{"formula": "Si4CN3", "sg": "Cmmm", "xc": "PET-MAD-S 1.6 (machine-learned potential)", "heat of formation [eV per atom]": 0.31}
{"formula": "C15 ZrCo2", "sg": "Fd-3m", "observed": "formation enthalpy = -0.371 eV/atom (298 K, direct synthesis calorimetry)", "xc": "r2SCAN", "heat of formation [eV per atom]": -0.16}
{"formula": "Sr2CaAsPO8", "sg": "R3m", "xc": "LDA", "remark": "doubtful: it includes the strain energy of another functional's geometry", "heat of formation [eV per atom]": -2.89}
{"formula": "Pd2Ni2GeSi", "sg": "P4mm", "xc": "PET-OMat-S (machine-learned potential)", "heat of formation [eV per atom]": -0.56}
{"formula": "Ru2CoNiAl4", "sg": "P4/mmm", "xc": "MACE-MPA-0 (machine-learned potential)", "heat of formation [eV per atom]": -0.66}
{"formula": "Sc4PdCu2Ga", "sg": "R-3m", "xc": "PET-OMAD-S (machine-learned potential)", "heat of formation [eV per atom]": -0.54}
{"formula": "Pb2Mg2SSe3", "sg": "P4mm", "xc": "BEEF-vdW", "heat of formation [eV per atom]": -0.88}
{"formula": "PbGe2F6", "sg": "C2/m", "xc": "OFR2", "remark": "doubtful: it includes the strain energy of another functional's geometry", "heat of formation [eV per atom]": -2.11}
{"formula": "Y2SO6", "sg": "I-42m", "xc": "PBEsol", "heat of formation [eV per atom]": -2.77}
{"formula": "PbPo", "sg": "Fm-3m", "xc": "PBEsol", "heat of formation [eV per atom]": -0.23}
{"formula": "LiAg2BiSe4", "sg": "I-4", "xc": "SOGGA", "heat of formation [eV per atom]": -0.20}
{"formula": "GeTe2", "sg": "I4/mcm", "xc": "PBEsol", "heat of formation [eV per atom]": 0.06}
{"formula": "VRh2Ga", "sg": "I4/mmm", "xc": "PBEsol", "heat of formation [eV per atom]": -0.57}
{"formula": "Mn3FeV2Al2", "sg": "Fmmm", "xc": "r2SCAN", "remark": "doubtful", "heat of formation [eV per atom]": -0.28}
{"formula": "Al9Tl3N2", "sg": "P-3m1", "xc": "SevenNet-l3i5 (machine-learned potential)", "heat of formation [eV per atom]": 0.11}
{"formula": "Fr2PtH4", "sg": "I4/mmm", "xc": "HSE06", "heat of formation [eV per atom]": -0.42}
{"formula": "IrTeF", "sg": "P3m1", "xc": "SCAN+rVV10", "heat of formation [eV per atom]": -0.71}
{"formula": "Sr4La4Sb3As", "sg": "Amm2", "xc": "HSE06", "remark": "doubtful: it includes the strain energy of another functional's geometry", "heat of formation [eV per atom]": -1.01}
{"formula": "MnCo", "sg": "P4/mmm", "xc": "SevenNet-0 (machine-learned potential)", "remark": "not the ground state", "heat of formation [eV per atom]": -0.02}
{"formula": "Ca3SnGe5P6", "sg": "Cm", "xc": "LDA", "remark": "doubtful: it includes the strain energy of another functional's geometry", "heat of formation [eV per atom]": -0.51}
{"formula": "CrHfCN", "sg": "P21/c", "xc": "PBEsol", "remark": "doubtful: it relaxed to a cell whose proportions differ from the given one's by over 8%", "heat of formation [eV per atom]": -0.76}
{"formula": "Ge2SnSSe2", "sg": "C2", "case": "C2 order with 50% unlike pairs", "xc": "PET-OMAD-S (machine-learned potential)", "heat of formation [eV per atom]": -0.30}
{"formula": "Ba2CuNi3P8", "sg": "P-4m2", "xc": "PBEsol", "heat of formation [eV per atom]": -0.68}
{"formula": "CrMn2Pd", "sg": "Fm-3m", "xc": "PET-OMat-S (machine-learned potential)", "heat of formation [eV per atom]": 0.07}